- Cd4HgSTe4 (No. 160), biaxial ε∥ = -0.8%, (0001) plane: HSE06 volume 33 Å3/atom
- FeBaSO6 (No. 149): r²SCAN volume 13 Å3/atom
- MgGeN2 (R3m), +2% biaxial strain in the (10-10) plane: PBEsol volume 12 Å3/atom
- ScTiO (P4/nmm): PBEsol volume 13 Å3/atom
- Cu2AgSiS4 (No. 121): PBEsol volume 18 Å3/atom
- SrBaTe2 (No. 166): PET-MAD-S 1.6 (machine-learned potential) volume 40 Å3/atom
- SnY2Se4 (No. 12): LDA volume 28 Å3/atom
- GaScZnSe3Te (No. 1): PBEsol+U volume 27 Å3/atom
- Pt2PdFe (No. 123), ε_[110] = +0.75%, uniaxial: PET-OMat-S (machine-learned potential) volume 15 Å3/atom
- Al9NbTa2 (No. 69): r2SCAN-L volume 16 Å3/atom
- Pd2CaPGe (No. 107): r2SCAN-L volume 18 Å3/atom
- Ga2RhRu (No. 225): r²SCAN volume 13 Å3/atom
- MgHg2Te3 (Cmc21): BLYP volume 39 Å3/atom
- chalcopyrite ZnGeAs2: PBEsol volume 22 Å3/atom [measured: volume = 22.40 Å³/atom (diffraction)]
- MgCdSeS (Cc): PBEsol volume 25 Å3/atom
- Ti2AgAl3 (Cmmm), +1.5% biaxial strain in the (010) plane: PET-OMat-S (machine-learned potential) volume 17 Å3/atom